Calculated properties

| compound | space group | case | measured | functional | remark | result |
|---|---|---|---|---|---|---|
| PtSe2 | - | sheet | - | PBE | doubtful: the average over energy may be far from the value at the Fermi level itself, and can even change the other way | density of states within about 0.4 eV of the Fermi level 0.012 states/eV per atom |
| monoclinic BiSb$_5$Se$_3$Te$_6$ | Cm | 2D sheet, 2L | - | HSE06@PBE | - | computed band gap 0.75 eV |
| (10$\bar{1}$0) rhombohedral AlCu surface | R$\bar{3}$m | 7.1 Å thick film | - | PBE+rVV10L | - | work function 4.32 eV |
| (10$\bar{1}$0) trigonal Fe$_2$Mn surface | P$\bar{3}$m1 | 10.2 Å thick film | - | PBEsol | - | work function 4.17 eV |
| orthorhombic Al$_2$Co$_3$Ti | Pmma | - | - | PBE | - | density of states within about 0.4 eV of the Fermi level 0.507 states/eV per atom; spin polarisation near the Fermi level 30.59 %; largest spin moment on one atom 0.460 μB |
| (010) monoclinic ordered In$_{0.25}$Ga$_{0.25}$Al$_{0.5}$Sb surface | Cm | 8.8 Å thick film | - | PBEsol | - | mean distance to the nearest neighbour 2.674 Å; distance between the film's outermost nuclei 7.467 Å; shortest distance between two atoms 2.629 Å |
| ZrSeF2 | P4/mmm | neutral Se interstitial, 32-atom cell, from the pure elements | - | PBEsol | - | defect formation energy 0.07 eV |
| orthorhombic SV | Pnma | - | SV (phase not stated): formation enthalpy = -188 kJ/mol (298 K) | PBEsol | - | energy of formation -1.05 eV per atom |
| (11$\bar{2}$0) trigonal BInP$_2$ surface | P3m1 | 5.5 Å thick film | - | PBE | - | surface energy 0.18 J/m² |
| monoclinic ordered W$_{0.8}$Mo$_{0.2}$S$_2$ | Cm | neutral Mo-on-S antisite defect (Mo$_{\mathrm{S}}$) (site 2 of 10), periodic cell with 30 atoms | - | rVV10 | - | mean outward shift of the defect site's first shell of neighbours -0.001 Å; largest shift of a host atom 0.119 Å |
| Cu3AgBr4 | P-42m | neutral Ag vacancy, under -2% of biaxial strain in the (001) plane (on the ordered crystal's own axes), 32-atom cell, from the pure elements | - | MACE-MPA-0 (machine-learned potential) | - | defect formation energy -0.61 eV |
| Ag3Al | I4/mmm | (100) surface, 6.0 Å film | - | PET-OMAD-S (machine-learned potential) | - | surface energy 1.22 J/m² |
| CaF2-type Al$_2$Pt | - | - | formation enthalpy = -252 kJ/mol (quoted from the de Boer and Pretorius compilations) | r2SCAN | doubtful: it includes the strain energy of another functional's geometry | energy of formation -0.95 eV per atom |
| rhombohedral GaInO$_4$Zn | R3m | N substituting for O (N$_{\mathrm{O}}$) (next to 1 Ga and 3 Zn), 1/16 substitution | undoped GaInO4Zn (R-3m): band gap = 3.5 eV (single crystal) | PBE | - | computed widest gap near the Fermi level 0.547 eV; computed gap between filled and empty levels 0.000 eV |
| SC16 GaAs | Pa-3 | - | GaAs (F-43m): formation enthalpy = -71 kJ/mol (298 K) | WC | doubtful: it includes the strain energy of another functional's geometry | energy of formation -0.20 eV per atom |
| (100) monoclinic Mo$_6$Ti surface | C2/m | 8.9 Å thick film | - | r2SCAN | - | density of states within about 0.2 eV of the Fermi level 0.699 states/eV per atom |
| hexagonal MoN$_3$W$_2$ | P$\bar{6}$m2 | neutral Mo vacancy defect (Vac$_{\mathrm{Mo}}$), 24-atom simulation cell, with respect to the elemental phases | - | PET-MAD-S 1.6 (machine-learned potential) | - | defect formation energy -1.77 eV |
| (100) monoclinic Ir$_5$Ru surface | C2/m | 6.6 Å thick film | - | r2SCAN | - | work function 5.29 eV |
| (111) cubic Cl$_6$Cs$_2$Hf surface | Fm$\bar{3}$m | 17.9 Å thick film | - | LDA | doubtful: it includes the strain energy of another functional's geometry | surface energy 0.12 J/m² |
| trigonal Hg$_3$SeTe$_5$Zn$_3$ | P3m1 | neutral H interstitial (H$_{\mathrm{i}}$), 36-atom simulation cell, with respect to the elemental phases | - | PBEsol | - | defect formation energy 1.19 eV |
| trigonal ordered Cd$_{0.25}$Zn$_{0.75}$O | P3m1 | neutral Zn vacancy defect (Vac$_{\mathrm{Zn}}$) (site 1 of 3), periodic cell with 32 atoms | - | PBE | doubtful: the moment doesn't fit the electron count, so bands are partly filled on this k-mesh | net spin moment of the cell 1.767 μB; largest spin moment on one atom 0.294 μB |
| HfPt$_3$S$_3$Se$_3$Te$_2$ | - | 2D sheet | - | HSE06 | doubtful | electron affinity 4.48 eV |
| tetragonal ordered Ge$_{0.5}$Si$_{0.5}$O$_2$ | I4$_1$md | - | - | HSE06@PBE | - | computed band gap 5.13 eV |
| (11$\bar{2}$0) rhombohedral C$_2$HfTa surface | R$\bar{3}$m | 9.5 Å thick film | - | LDA | - | work function 4.04 eV |
| Cl$_6$GaTi | - | 2D sheet | - | PBE | - | ionization potential 5.42 eV |
| WMoSi4 | C2/m | (100) surface, 7.9 Å film | - | PBEsol | doubtful: it includes the strain energy of another functional's geometry | surface energy 2.65 J/m² |
| trigonal Ge$_2$SiSn$_3$ | P3m1 | - | - | SCAN | doubtful | density of states within about 0.4 eV of the Fermi level 0.053 states/eV per atom |
| (100) tetragonal AsGa$_3$P$_2$ surface | I$\bar{4}$m2 | 5.8 Å thick film | - | HSE06@PBE | - | ionization potential 5.59 eV |
| (11$\bar{2}$0) rhombohedral Al$_2$O$_3$ surface | R3m | 6.1 Å thick film | bulk Al2O3 (α, R-3c): band gap = 8.8 eV (direct) | HSE06@PBE | - | computed smallest direct gap 5.666 eV |
| hexagonal OsPTi | P$\bar{6}$2m | Nb substituting for Ti (Nb$_{\mathrm{Ti}}$), x_Nb = 11.1% | - | PBE | - | density of states within about 0.4 eV of the Fermi level 0.595 states/eV per atom |
| orthorhombic CaCdO$_8$S$_2$ | Amm2 | - | - | vdW-DF2 | doubtful | hole mass (harmonic mean over directions) 3.247 m_e |
| monoclinic ordered Hf$_{0.5}$Zr$_{0.5}$SnS$_4$ | Pm | 2D sheet, 2L | - | r2SCAN+D3(BJ) | - | mean electron mass 0.69 electron masses |